Computed values

HgB2Se2 [R-3m, rhombohedral] / HSE06+D3 / cell volume per atom: 18 A^3/atom
TlSb2O6 [P-31m, trigonal] / LDA / cell volume per atom: 14 A^3/atom
β-MoB [Cmcm, orthorhombic] / PBEsol / cell volume per atom: 10 A^3/atom [experiment: MoB (I41/amd): volume = 10.23 Å³/atom (diffraction)]
CdSb2Te4 [R-3m] / r²SCAN+rVV10 / cell volume per atom: 31 A^3/atom
Ba5Ta4O15 [P-3m1, trigonal] / r2SCAN / cell volume per atom: 14 A^3/atom [experiment: volume = 14.29 Å³/atom (298 K, diffraction)]
NdHf3S6 [I4_1/amd, tetragonal] / r²SCAN+rVV10 / cell volume per atom: 22 A^3/atom
MgAlAsSe [R3m, rhombohedral] / r²SCAN+rVV10 / cell volume per atom: 24 A^3/atom
Zr6O5 [Imm2, orthorhombic] / r2SCAN / cell volume per atom: 14 A^3/atom
AgCuO [Cmme, orthorhombic] / r²SCAN+U / cell volume per atom: 15 A^3/atom
Pb2Cu3PdO7 [P2/m, monoclinic] / r2SCAN / cell volume per atom: 13 A^3/atom
NbBSe [P-3m1, trigonal] / r2SCAN / cell volume per atom: 16 A^3/atom
KPb2Mg2V3O12 [I41/acd] / r²SCAN+U / cell volume per atom: 13 A^3/atom
Zn2PtO4 [Cmmm, orthorhombic] / r2SCAN / cell volume per atom: 11 A^3/atom
YTiTaO6 [P312, trigonal] / r2SCAN / cell volume per atom: 12 A^3/atom
Hg2TeF5 [P41212] / r²SCAN+rVV10 / cell volume per atom: 18 A^3/atom
Mo5IrB6 [Amm2, orthorhombic], ISPIN = 1 / r2SCAN / cell volume per atom: 10 A^3/atom
Be13B6 [C2/m, monoclinic] / r2SCAN / cell volume per atom: 8 A^3/atom
L21 Ni2ZnGe / r2SCAN / cell volume per atom: 12 A^3/atom
TlBaPrSc2Se2S4 [Cc, monoclinic] / r2SCAN / cell volume per atom: 26 A^3/atom
Mg3P2 [Pn-3m, cubic] / r2SCAN / cell volume per atom: 21 A^3/atom [experiment: volume = 20.75 Å³/atom (diffraction)]
CaZn2In2 [I4/mmm, tetragonal] / r2SCAN / cell volume per atom: 22 A^3/atom
MgVO2 [I41/amd] / r²SCAN+U / cell volume per atom: 10 A^3/atom
RePt2 [P6_3/mmc, hexagonal] / r2SCAN / cell volume per atom: 15 A^3/atom
KCuTe2Se2 [P2_12_12_1, orthorhombic] / r2SCAN / cell volume per atom: 30 A^3/atom